Nb₂Hf₂CN₂ (Imm2), tantalum substitutional on niobium (5-fold site), with 25% tantalum by r²SCAN => density of states within about 0.4 eV of the Fermi energy 0.383 states/eV per atom
InIrY₄ (F-43m), cobalt substitutional on iridium, 1/4 substitution by HSE => density of states within about 0.4 eV of the Fermi energy 0.621 states/eV per atom
NbMo5PtAg (Pmm2), Au substituting for Ag, 1 in 4 by HSE => density of states within about 0.4 eV of the Fermi energy 0.756 states/eV per atom
Ti3Cu3O (Fd-3m) by rev-vdW-DF2+U => density of states within about 0.4 eV of the Fermi energy 0.831 states/eV per atom
Sn₃Cu₂Au (P-3m1), neutral tin vacancy (site 1 of 3), 36-atom supercell by GGA-PBEsol => density of states within about 0.4 eV of the Fermi energy 0.360 states/eV per atom
ZrCu5Al7 (C2), neutral Cu vacancy (next to 7 Al and 3 Cu), 26-atom cell by HSE => density of states within about 0.4 eV of the Fermi energy 0.212 states/eV per atom
AlAu (Pnma) by LDA => density of states within about 0.4 eV of the Fermi energy 0.240 states/eV per atom
Ti₂CF₂ MXene, neutral interstitial fluorine, 35-atom supercell by r²SCAN => density of states within about 0.4 eV of the Fermi energy 0.308 states/eV per atom
Rh2CuGe (Fm-3m), neutral N interstitial, 32-atom cell by LDA => density of states within about 0.4 eV of the Fermi energy 0.420 states/eV per atom
RhCa₃Sr (P-1), neutral calcium vacancy (10-fold site), 30-atom supercell by r²SCAN => density of states within about 0.4 eV of the Fermi energy 0.659 states/eV per atom
Ga₂PdRu (Fm-3m), neutral gallium antisite on the ruthenium site, 32-atom supercell by r²SCAN => density of states within about 0.4 eV of the Fermi energy 0.433 states/eV per atom
BiIn₇Au₄ (P-43m), cadmium substitutional on indium (site 1 of 3), 1/14 substitution by HSE => density of states within about 0.4 eV of the Fermi energy 0.304 states/eV per atom
PdRh₃ (I4/mmm) by r²SCAN => density of states within about 0.4 eV of the Fermi energy 1.452 states/eV per atom
FeSc₂Si₂ (C2/m), aluminum substitutional on silicon (3-fold site), 1/12 substitution by HSE12 => density of states within about 0.4 eV of the Fermi energy 0.246 states/eV per atom
Al₂GaInSb₄ (P-42m) by BEEF-vdW => density of states within about 0.4 eV of the Fermi energy 0.396 states/eV per atom
Mn5Si3-type Zr₅Si₃ (P6₃/mcm), molybdenum substitutional on zirconium (8-fold site), 1/20 substitution by r²SCAN => density of states within about 0.4 eV of the Fermi energy 0.502 states/eV per atom
ordered W₀.₅Mo₀.₅Pt (Pm) by GGA-PBEsol => density of states within about 0.4 eV of the Fermi energy 0.766 states/eV per atom
Al₂LaC₂ (P-3m1), neutral lanthanum vacancy, 30-atom supercell by GGA-PBEsol => density of states within about 0.4 eV of the Fermi energy 0.181 states/eV per atom
Rh₃W (C2/m), neutral nitrogen in an interstitial position, 32-atom supercell by r²SCAN => density of states within about 0.4 eV of the Fermi energy 0.725 states/eV per atom
In4Ga2N3As3 (P3m1), Cd substituting for In (site 4 of 4), 1 in 16 by r²SCAN+D4 => density of states within about 0.4 eV of the Fermi energy 0.126 states/eV per atom
CuZrGe (Pnma), titanium substitutional on zirconium, 1/8 substitution by r²SCAN+SOC => density of states within about 0.4 eV of the Fermi energy 0.427 states/eV per atom
Sn₄AuPd₂ (C2/m) by r²SCAN => density of states within about 0.4 eV of the Fermi energy 0.348 states/eV per atom
HfZr3NbN5 (R3m), neutral B interstitial, 30-atom cell by r²SCAN => density of states within about 0.4 eV of the Fermi energy 0.294 states/eV per atom
SnNi₅Ge (P4/mmm), silicon substitutional on germanium, 1/4 substitution by r²SCAN+SOC (remark: doubtful: the average over energy may be far from the value at the Fermi level itself, and can even change the other way) => density of states within about 0.4 eV of the Fermi energy 0.436 states/eV per atom
ordered W₀.₂₅Mo₀.₇₅ (Pm-3n), neutral hydrogen in an interstitial position, 32-atom supercell by HISS => density of states within about 0.4 eV of the Fermi energy 0.352 states/eV per atom
Cu₁₁Sb₃ (Pm) by GGA-PBEsol => density of states within about 0.4 eV of the Fermi energy 0.243 states/eV per atom
Mn₇AsP₃ (P-6m2) by r²SCAN => density of states within about 0.4 eV of the Fermi energy 0.516 states/eV per atom, spin polarisation near the Fermi level -18.78 %, maximum local spin moment 3.970 Bohr magnetons, Mn₇P₄–Mn₇As₄ mixing energy (P-6m2 endmembers as reference) 55.1 meV/atom
Pt₄Ni₃Fe₂ (Fmm2) by r²SCAN => density of states within about 0.4 eV of the Fermi energy 0.648 states/eV per atom, spin polarisation near the Fermi level -50.85 %, maximum local spin moment 3.282 Bohr magnetons
In₅CoLa (P4/mmm), neutral lanthanum antisite on the indium site (12-fold site), 28-atom supercell by HSEsol => density of states within about 0.4 eV of the Fermi energy 0.419 states/eV per atom
L12 Pt₃Cr (Pm-3m) by r²SCAN-L => density of states within about 0.4 eV of the Fermi energy 1.141 states/eV per atom, spin polarisation near the Fermi level 52.14 %, maximum local spin moment 2.917 Bohr magnetons; vs measured: ordered moment = 2.88 μB (for Cr, polarized neutron diffraction)
GaCoY (P31m), mercury substitutional on gallium, 1/9 substitution by GGA-PBEsol (remark: doubtful: the cells may differ in a second way, such as a distortion that only some of them made, so their differences needn't come from the stated change) => density of states within about 0.4 eV of the Fermi energy 0.851 states/eV per atom
Al₅InSc₆ (C2/m) by HSE => density of states within about 0.4 eV of the Fermi energy 0.356 states/eV per atom